Calculations on K2TlSbI6 (R3, rhombohedral) with r²SCAN yield a heat of formation of -0.97 eV per atom.
With HSE, we obtain for LuZrNS2 (P21/c, monoclinic) a theoretical E_g of 2.60 eV.
With r²SCAN, we obtain for chalcopyrite-type NaPN2 a K_0 of 143 GPa.
Calculations on Na2CaSe2 (P-3m1) with r²SCAN+rVV10 yield a theoretical minimum vertical gap between the valence and conduction bands of 3.03 eV.
With r²SCAN, we obtain for VBN2 (C2/m, monoclinic) a magnetic moment of 0.00 Bohr magnetons per atom.
Calculations on Ag2ZnI4 (I-4, tetragonal) with HSE yield a theoretical minimum vertical gap between the valence and conduction bands of 3.16 eV.
Calculations on Na3Fe2(PO4)3 (C2/c) with r²SCAN yield a largest atomic magnetic moment of 3.91 μ_B, a saturation magnetic polarisation J_s of 0.00 T and a ferromagnetic stabilization energy relative to the lowest competing magnetic order of -28 meV per magnetic atom.
With HSE, we obtain for Fe2V2O7 (P-1) an E_g^HSE06 of 1.09 eV.
Calculations on WSe2 (P-6m2, hexagonal) with r²SCAN+D4 yield an atomic volume of 22.7 Å3/atom. In the lab, WSe2 (P63/mmc) shows a volume of 20.26 Å³/atom (diffraction).
With r²SCAN, we obtain for SrSb (P-6m2, hexagonal) a calculated density of 4.62 g/cm^3, a signed distance to the hull of all other phases (positive above) of 12 meV/atom, a cohesive energy E_c of 3.33 eV per atom and a DOS at the Fermi level of 0.06 per eV per atom.
With HSE, we obtain for LiAgTe (F-43m, cubic) a theoretical minimum vertical gap between the valence and conduction bands of 1.62 eV.
Calculations on La2NiRhO6 (C2/m) with r²SCAN+U (remark: the magnetic order is undecided) yield a magnetic moment of 0.30 Bohr magnetons per atom.
With r²SCAN+U, we obtain for NaFeF4 (R-3, rhombohedral) (remark: the magnetic order is undecided) a largest atomic magnetic moment of 4.09 μ_B, a saturation magnetic polarisation J_s of 0.00 T and a ferromagnetic stabilization energy relative to the lowest competing magnetic order of -88 meV per magnetic atom.
Calculations on GeNb3S6 (P63/mcm, hexagonal) with r²SCAN yield a mean discharge potential against lithium with a lower cut-off of 0.05 V of 1.12 V, a gravimetric Li capacity (0.05 V lower cut-off) of 776 mAh/g and a volume change on Li uptake down to 0.05 V of 105 %.
With r²SCANh, we obtain for Li2ZnAl2S5 (P21, monoclinic) an atomic volume of 19.7 Å3/atom.
Calculations on half-Heusler LiMgSb with HSE yield a theoretical minimum vertical gap between the valence and conduction bands of 2.47 eV.